PET-OMat-S (machine-learned potential) run on ordered Li₂Si₀.₅Ge₀.₅O₃ [Cm, No. 8], +2.4% [001] uniaxial strain, lateral dimensions fixed finished: E_strain = 2.600 meV per atom, σ (uniaxial, tension positive) = 3.253 GPa
PBE run on wurtzite magnesia, shear strain of +1.5% between the [112̄0] and [11̄00] directions finished: E_strain = 0.433 meV per atom, σ_shear = 0.699 GPa
WC run on SnTiBa₂O₆ [Fm3̄m, No. 225] finished: calculated E_gap = 2.6 eV
PBE+D3(BJ) run on SbVBr8 [P2], -3% biaxial strain in the (010) plane finished: longest V bond length in the first coordination shell = 2.609 Å, strain perpendicular to the (010) plane = 2.642 %
PBEsol run on SiGe₂N₄ [P2₁/m, No. 11], shear strain of +2.25% between the [001] and [010] directions finished: avg. NN distance rNN = 1.783 Å, shortest N–X distance (X in the first shell) = 1.735 Å, longest N bond length in the first coordination shell = 1.866 Å
PET-MAD-S 1.6 (machine-learned potential) run on cubic BZO [Pm3̄m, No. 221], ε_biax = -1% in the (111) plane finished: E_strain = 2.782 meV per atom, half-trace of the in-plane stress tensor (compression negative) = -3.035 GPa
PBE run on WTi [Cmmm, No. 65] finished: cell volume per atom = 16 Å³ per atom
HSE06 run on Gd₂NClI₂ [P4̄m2, No. 115] finished: largest on-site spin moment = 6.983 μB
rigid-ion Morse (force field) run on SnZrBa₂O₆ [P4/mmm, No. 123], ε_biax = +0.5% in the (001) plane finished: cell volume per atom = 15 Å³ per atom
SevenNet-0 (machine-learned potential) run on Ba₂FeMoO₆ (barium ferromolybdate) [I4/mmm, No. 139] finished: cell volume per atom = 14 Å³ per atom; vs measured: Ba2FeMoO6 (Fm-3m): volume 13.13 Å³/atom (diffraction)
PBEsol run on NiGe₂ (nickel digermanide) [Cmce, No. 64] finished: cell volume per atom = 15 Å³ per atom
TPSS run on ordered Ga₀.₈₇₅Al₀.₁₂₅Sb [P3m1, No. 156] (remark: doubtful: it includes the strain energy of another functional's geometry) finished: formation energy from the elements = -0.1 eV per atom
PBEsol run on Heusler MnRh2Ge [Fm-3m] finished: cell volume per atom = 13 Å³ per atom
HSE06 run on NaVO2 [C2/m] finished: net magnetic moment μ = 0.5 μB/atom
GW (G0W0@PBE) run on LaBa₂SbO₆ [R3̄, No. 148] finished: calculated E_gap = 5.5 eV
LDA run on ordered InAs₀.₅Sb₀.₅ [C222, No. 21], [100] axis strained uniaxially by -1% finished: DOS near EF (about ±0.2 eV) = 0.390 states/eV per atom, E_strain = 0.487 meV per atom, σ (uniaxial, tension positive) = -0.698 GPa
PBE+SOC run on SnSi₂Ge₃ [Cc, No. 9] finished: directionally averaged hole effective mass (harmonic mean) = 0.096 m_0
PBE+D3(BJ) run on Be4I5Br3 [P1] finished: directionally averaged hole effective mass (harmonic mean) = 2.717 m_0
PBEsol run on Al₂CoRu [I4/mmm, No. 139], +2% [100] uniaxial strain, lateral dimensions fixed finished: avg. NN distance rNN = 2.516 Å, shortest Co–X distance (X in the first shell) = 2.514 Å, longest Co bond length in the first coordination shell = 2.560 Å
SevenNet-l3i5 (machine-learned potential) run on TiLu₂MgO₆ [P4/mmm, No. 123], lattice fixed to that of MgLa₂TiO₆ finished: wavenumber of the lowest-lying optical phonon at the Brillouin zone centre (negative if imaginary) = -238.5 1/cm
PBE run on PdNi3GeSi3 [Pm], -0.75% biaxial strain in the (100) plane finished: DOS near EF (about ±0.2 eV) = 0.294 states/eV per atom, E_strain = 1.112 meV per atom, half-trace of the in-plane stress tensor (compression negative) = -1.674 GPa
optB88-vdW run on L10 ZnPd finished: ρ0λ within the basal plane = 14.55 10⁻¹⁶ Ω m², ρ × λ parallel to the c axis = 7.324 10⁻¹⁶ Ω m²
PBE run on ordered Sc₀.₁₂₅In₀.₈₇₅N [C2/m, No. 12], [001] axis strained uniaxially by -3% finished: a-axis lattice constant = 21.81 Å, lattice constant b = 3.351 Å, unit-cell parameter c = 5.566 Å, ρ = 7.867 g/cm^3, avg. NN distance rNN = 2.290 Å, shortest N–X distance (X in the first shell) = 2.273 Å
r2SCAN run on YScN₂ [P4/mmm, No. 123] (remark: doubtful) finished: conduction-band effective mass = 0.23 m_0